Calculated properties

rhombohedral ordered Cd$_{0.5}$Zn$_{0.5}$Se (R3m, rhombohedral), (11-20) facet, 10.3 Å film by HSE06@PBE -> ionisation energy 6.25 eV
cubic perovskite CsCdF3 (Pm-3m), Rb substituting for Cs, 1 in 8 by GGA-PBE -> lattice constant a 4.551 angstrom, average bond length at the dopant site (12 nearest neighbors) 3.185 angstrom, relative change in volume per atom -0.502 %
Mg (Fm-3m), Au substituting for Mg, 1 in 27 by PBEsol+D3(BJ) -> average DOS within approximately ±0.4 eV of the Fermi level 0.466 states/eV per atom
WMo2S6 (Cm), sheet, 2 layers by r²SCAN+D3(BJ) -> cleaving energy 0.47 J/m^2
orthorhombic ZrGe (Pnma, orthorhombic), (100) facet, 14.2 Å film by AM05 (remark: doubtful: it includes the strain energy of another functional's geometry) -> surface formation energy 2.18 J/m^2
LaAuSb2 (P4/nmm), Y substituting for La, 12.5% Y by RPBE -> average DOS within approximately ±0.4 eV of the Fermi level 0.294 states/eV per atom
D03 Fe$_{3}$Si, (110) facet, 3.9 Å film by GGA-PBEsol -> workfunction 4.86 eV
monoclinic Nb$_{4}$V$_{2}$C$_{3}$ (C2/m, monoclinic), (110) facet, 12.0 Å film by r²SCAN -> average DOS within approximately ±0.2 eV of the Fermi level 0.579 states/eV per atom
Hf2S (P63/mmc), (10-10) surface, 11.7 Å film by GGA-PBE -> workfunction 3.93 eV
tetragonal GeSi$_{2}$N$_{4}$ (I-42d, tetragonal), $\mathrm{C_{N}}$ center, 1 in 16 by GGA-PBE -> net μ$_{spin}$ per cell 0.999 μ_B, largest on-site spin moment 0.354 μ_B
monoclinic NiAl$_{2}$In (P2/m, monoclinic) by PET-OMat-S (machine-learned potential) -> volume 16.8 A^3/atom
monoclinic ordered Ta$_{0.8}$Nb$_{0.2}$C (C2/m, monoclinic), (100) facet, 13.7 Å film by GGA-PBE -> nearest-neighbor distance averaged over all atoms 2.140 angstrom, film thickness t from the outermost nuclear positions 12.48 angstrom, minimum interatomic distance 2.021 angstrom
rhombohedral Zr$_{3}$Ge$_{3}$N$_{8}$ (R3, rhombohedral), $\mathrm{Sb_{Zr}}$ center, 1 in 6 by GGA-PBEsol -> lattice constant a 9.406 angstrom, lattice constant c 6.797 angstrom, average bond length at the dopant site (4 nearest neighbors) 2.112 angstrom, relative change in volume per atom 2.029 %
zinc-blende GaP (F-43m), (110) surface, 9.7 Å film by GGA-PBE -> ionisation energy 5.33 eV; vs experiment: ionisation energy = 5.95 eV ((110) face)
CuCo2S4 (I41/amd), Bi substituting for Cu, 1 in 4 by rev-vdW-DF2 -> average DOS within approximately ±0.4 eV of the Fermi level 0.370 states/eV per atom
InGaNAs (R3m), (11-20) surface, 7.4 Å film by GGA-PBE -> surface formation energy -0.10 J/m^2
CaGeN2 (I-42d), (110) surface, 5.7 Å film by GGA-PBEsol -> nearest-neighbor distance averaged over all atoms 1.954 angstrom, film thickness t from the outermost nuclear positions 4.508 angstrom, minimum interatomic distance 1.754 angstrom
orthorhombic MoReS$_{2}$Te$_{2}$ (Imm2, orthorhombic), neutral $\mathrm{V_{Mo}}$ center, 24-atom cell by r²SCAN -> average DOS within approximately ±0.4 eV of the Fermi level 0.401 states/eV per atom
trigonal Ge$_{2}$Sc$_{2}$Se$_{5}$ (P-3m1, trigonal) by HSE -> theoretical band gap E$_{g}$ 1.20 eV
orthorhombic K$_{2}$PdO$_{2}$ (Immm, orthorhombic), (010) facet, 5.3 Å film by r²SCAN -> ionisation energy 1.48 eV
BiSbTe3 (R3m) by HSE -> theoretical band gap E$_{g}$ 0.33 eV
monoclinic ZrSnSe$_{4}$ (P2/m, monoclinic), atomically thin sheet, 2 layers by PBE+D3(BJ) -> nearest-neighbor distance averaged over all atoms 2.694 angstrom, thickness d from the bottommost to the topmost atom 9.312 angstrom, average layer spacing d$_{avg}$ 6.098 angstrom
trigonal In$_{5}$GaPAs$_{5}$ (P3m1, trigonal), neutral $\mathrm{As_{In}}$ center (site 5 of 5), 36-atom cell by r²SCAN -> mean outward relaxation of the nearest neighbours around the defect -0.014 angstrom, maximum atomic displacement in the host lattice 0.025 angstrom
cubic ordered In$_{0.25}$Ga$_{0.75}$Sb (P-43m, cubic) by PET-OMat-S+D3(BJ) (machine-learned potential) -> Hill-averaged shear modulus G$_{H}$ 24.85 GPa, VRH-averaged elastic modulus E 63.37 GPa, maximum phonon frequency at Γ (simulation cell) 211.4 cm^-1, ΔE$_{mix}$ vs. F-43m InSb and F-43m GaSb 12.27 meV/atom, VRH Poisson's ratio 0.275, Vickers hardness (empirical model) 3.753 GPa
tetragonal ordered Sn$_{0.5}$Ge$_{0.5}$Se (P4/mmm, tetragonal) by HSE (remark: doubtful: it includes the strain energy of another functional's geometry) -> ΔE$_{mix}$ vs. Fm-3m SnSe and Fm-3m GeSe -5.279 meV/atom
alpha-quartz SiO2 (P3221), (0001) surface, 9.1 Å film by GGA-PBEsol -> electron affinity χ 4.75 eV; vs experiment: SiO2 (amorphous): electron affinity = 0.9 eV (298 K)
VSi3C4 (P3m1), N substituting for C (site 4 of 4), 1 in 16 by LDA -> average DOS within approximately ±0.4 eV of the Fermi level 0.271 states/eV per atom, net μ$_{spin}$ per cell 0.000 μ_B, largest on-site spin moment 0.000 μ_B
orthorhombic NaTaO$_{3}$ (Cmcm, orthorhombic), (100) facet, 14.4 Å film by MS2 -> theoretical smallest valence-to-conduction band gap at the same k-point 3.848 eV; vs experiment: bulk NaTaO3 (orthorhombic perovskite, Pnma): band gap = 4.0 eV
InLiO (P4/mmm), (110) surface, 4.3 Å film by GGA-PBEsol -> workfunction 3.83 eV
rhombohedral GeBiTe$_{2}$ (R-3m, rhombohedral), neutral $\mathrm{V_{Bi}}$ center, 28-atom cell by LDA (remark: doubtful) -> average DOS within approximately ±0.4 eV of the Fermi level 0.367 states/eV per atom
trigonal LaYO$_{3}$ (P-3m1, trigonal), (11-20) facet, 7.6 Å film by GGA-PBEsol -> nearest-neighbor distance averaged over all atoms 2.215 angstrom, film thickness t from the outermost nuclear positions 6.046 angstrom, minimum interatomic distance 2.101 angstrom
herzenbergite (SnS), atomically thin sheet, 1 layer by vdW-DF-cx -> electron affinity χ 3.09 eV; vs experiment: SnS (Pnma): electron affinity = 3.65 eV (single crystal, 300 K, XPS and IPES)